[PET-OMAD-S (machine-learned potential)] CuRu3Al2 (P-3m1): mean atomic volume = 12.9 Å³ per atom
[PBEsol] B1 BaS, -0.5% equibiaxial strain in (001): K0 = 48 GPa [experiment: BaS (Fm-3m): bulk modulus 55.1 GPa (high-pressure X-ray diffraction)]
[r2SCAN] NbZr2TaN4 (P-6m2) (remark: without LO-TO splitting): ω_max(Γ) = 654 cm⁻¹
[r2SCAN] O3-ScNaO2 (R-3m), -1% equibiaxial strain in (0001): calculated direct band gap = 5.277 eV
[r2SCAN] vacancy-ordered double perovskite TiCs2Cl6: calculated direct band gap = 2.610 eV
[PBE] Pd2LaGe2 (I4/mmm): calculated energy band gap = 0.00 eV [experiment: band gap 0 eV (a metal, no gap)]
[MACE-MPA-0 (machine-learned potential)] B2 CuPd (Pm-3m) (remark: without LO-TO splitting): ω_max(Γ) = 197 cm⁻¹
[HSE06@PBE] zinc-blende CdS (F-43m), +1.5% equibiaxial strain in (110): calculated direct band gap = 1.918 eV [experiment: unstrained CdS (sphalerite, F-43m): band gap 2.4 eV]
[r2SCAN] Co6MoNb (P-6m2) (remark: without LO-TO splitting): ω_max(Γ) = 307 cm⁻¹
[PBEsol] L12 Ga3Sc (remark: doubtful): mean magnitude of the group velocity on the Fermi surface = 6.877 10⁵ m/s
[PW91] rock-salt TiN (Fm-3m), at 6 GPa: DOS within ~0.2 eV of EF = 0.419 states/eV per atom, mean magnitude of the group velocity on the Fermi surface = 7.058 10⁵ m/s, free-carrier plasma energy averaged over all directions = 7.760 eV, directionally averaged resistivity–mean free path product = 5.977 10⁻¹⁶ Ω m² [experiment: TiN (Fm-3m) at ambient pressure: plasma energy 7 eV]
[revTPSS] InPtLi2 (F-43m): DOS within ~0.2 eV of EF = 0.344 states/eV per atom, mean magnitude of the group velocity on the Fermi surface = 9.112 10⁵ m/s